r²SCAN predicts that In<sub>5</sub>GaAl<sub>2</sub>O<sub>12</sub> [P1, triclinic] (+3% biaxial strain in the (100) plane, other dimensions held) has an energy difference ΔE with respect to the unstrained lattice of 23.61 meV/atom and a mean biaxial stress (tension positive) of 9.984 GPa. CHGNet 0.3.0 (machine-learned potential) gives Sn<sub>2</sub>TiO<sub>4</sub> [P4<sub>2</sub>/mbc, tetragonal] a volume of 15.8 A^3/atom. Tersoff (force field) gives Si<sub>5</sub>C [P3m1, trigonal] a volume of 16.3 A^3/atom. PBEsol gives Mg<sub>7</sub>S<sub>2</sub>Se<sub>3</sub>Te<sub>2</sub> [R3m, rhombohedral] (+2% biaxial strain in the (0001) plane, other dimensions held) a calculated lowest direct band-gap energy E<sub>dir</sub> of 1.323 eV. PET-OMAD-S (machine-learned potential) predicts that Ba<sub>4</sub>TeO<sub>3</sub> [Pm-3m, cubic] has a volume of 28.0 A^3/atom. DD-r2SCANH predicts that RbKSe [F-43m, cubic] has a calculated lowest direct band-gap energy E<sub>dir</sub> of 4.125 eV. r²SCAN predicts that BeCdSn2P4 [I-4] has a formation enthalpy of -0.21 eV per atom. r2SCAN+D3(BJ)-ATM predicts that sodium hexafluorostannate [P-31m, trigonal] has a static k value of 4.7. PBEsol predicts that C15 TiCo2 [Fd-3m] has a formation enthalpy of -0.35 eV per atom. WC predicts that PtAu [P-3m1, trigonal] has a calculated band gap of 0.00 eV. When Au0.5Pt0.5 (alloy) is measured, the band gap is 0 eV (metallic, no gap). SevenNet-l3i5 (machine-learned potential) gives TiNb<sub>3</sub>Co<sub>4</sub>Ni<sub>2</sub>Al<sub>2</sub> [Cm, monoclinic] (remark: doubtful: the cell and its end members may not have kept one structure) an energy relative to the composition-weighted average of Ti<sub>2</sub>Co<sub>2</sub>NiAl and Nb<sub>2</sub>Co<sub>2</sub>NiAl in their Cmmm forms of 8.838 meV/atom. PBEsol predicts that Zn2SnSiO6 [R3] (remark: without LO-TO splitting) has a top zone-centre optical mode of 683 cm⁻¹. LDA gives NaAlSe<sub>2</sub> [C2/c, monoclinic] (remark: doubtful: it relaxed to a cell whose proportions differ from the given one's by over 8%) a volume of 22.6 A^3/atom. r2SCAN+D4 predicts that CaCu<sub>2</sub>SiSe<sub>4</sub> [I-42m, tetragonal] has a lowest zone-centre optic mode frequency (negative when imaginary) of 35.99 cm⁻¹, an ε<sub>∞</sub> (isotropic average) of 7.048 and a n<sub>avg</sub> (long-wavelength limit, mean over directions) of 2.655. PBEsol predicts that CaCu<sub>2</sub>SiS<sub>2</sub>Se<sub>2</sub> [Fmm2, orthorhombic] (remark: doubtful: it relaxed to a cell whose proportions differ from the given one's by over 8%) has a volume of 20.6 A^3/atom. HSE06 predicts that wurtzite zinc telluride (+3.38% shear strain between [0001] and [1-100]) has a calculated band gap of 2.22 eV. Experiment gives ZnTe (P63mc) a band gap of 2.3 eV (nanostructure, micro-photoluminescence of single nanowires at room temperature). SCAN gives marcasite-type ruthenium dinitride (+4.5% uniaxial strain along [001], other dimensions held) (remark: doubtful: the average over energy may be far from the value at the Fermi level itself, and can even change the other way) a D(E) averaged from about 0.2 eV below to about 0.2 eV above E<sub>F</sub> of 0.401 states/eV per atom. MACE-MPA-0 (machine-learned potential) gives VPd [Pmma] (-0.75% uniaxial strain along [100]) an energy difference ΔE with respect to the unstrained lattice of 0.532 meV/atom and a longitudinal stress in uniaxial tension (+) or compression (−) of -1.607 GPa. r2SCAN+D3(BJ) gives Bi<sub>3</sub>AsS<sub>6</sub> [R3m, rhombohedral] a formation enthalpy of -0.36 eV per atom. PBEsol gives Zr4AuSnC2 [P-6m2] (remark: doubtful: the average over energy may be far from the value at the Fermi level itself, and can even change the other way) a D(E) averaged from about 0.2 eV below to about 0.2 eV above E<sub>F</sub> of 0.597 states/eV per atom. PBEsol predicts that Ni4In5Sn3 [P-43m] has a formation enthalpy of -0.20 eV per atom. HSE06 predicts that silver phosphide [Pmmn, orthorhombic] has a calculated band gap of 0.00 eV. PET-OMat-S (machine-learned potential) predicts that V<sub>6</sub>ZnSb [Pm-3, cubic] has a bulk modulus K of 148 GPa. PBEsol predicts that Sn<sub>2</sub>AsTe [R-3m, rhombohedral] has a ρ<sub>0</sub> × λ (∥ c) of 11.39 10⁻¹⁶ Ω m².